Relaxed structures from a DFT study of interstitial C in WSe2 (P63/mmc)

They can include metastable forms and reference structures, such as a clean host or a free molecule. Learned potentials proposed many of the starting structures, and made any amorphous part.

A periodic cell (CSe36W18, charge +2), relaxed in r2SCAN+rVV10 with forces of up to 0.27 eV/Å left:
55
Lattice="9.9001 0 0 4.95 8.5737 0 0 0 13.1509" pbc="T T T"
Se 1.651 0.948 1.572
Se 4.95 0.945 1.577
Se 8.248 0.943 1.569
Se 3.313 3.793 1.553
Se 6.593 3.794 1.56
Se 9.898 3.816 1.554
Se 4.955 6.653 1.564
Se 8.244 6.678 1.552
Se 11.561 6.677 1.56
W 3.293 1.899 3.227
W 6.595 1.892 3.229
W 9.892 1.901 3.213
W 4.946 4.745 3.221
W 8.223 4.779 3.193
W 11.569 4.762 3.19
W 6.588 7.604 3.22
W 9.893 7.605 3.222
W 13.205 7.609 3.221
Se 9.892 3.87 4.795
Se 1.65 0.947 4.876
Se 4.947 0.941 4.887
Se 8.251 0.944 4.883
Se 3.296 3.808 4.885
Se 6.606 3.809 4.882
Se 4.952 6.654 4.891
Se 8.242 6.667 4.883
Se 11.558 6.659 4.875
Se 9.922 2.495 7.361
Se 9.893 7.624 8.248
Se 3.245 1.861 8.289
Se 6.622 1.882 8.28
Se 4.946 4.768 8.256
Se 8.187 4.805 8.253
Se 11.607 4.775 8.263
Se 13.231 7.648 8.296
Se 6.58 7.662 8.282
C 9.938 1.691 8.982
W 9.902 3.693 9.84
W 4.957 0.94 9.943
W 3.314 3.78 9.914
W 6.583 3.808 9.911
W 8.247 6.686 9.935
W 11.535 6.698 9.924
W 1.634 0.914 10.033
W 8.276 0.935 9.999
W 4.98 6.661 9.954
Se 8.277 4.722 11.525
Se 11.515 4.729 11.517
Se 3.32 1.906 11.618
Se 6.585 1.909 11.6
Se 4.947 4.743 11.589
Se 6.613 7.571 11.65
Se 9.896 7.605 11.601
Se 13.19 7.585 11.613
Se 9.891 1.903 11.709
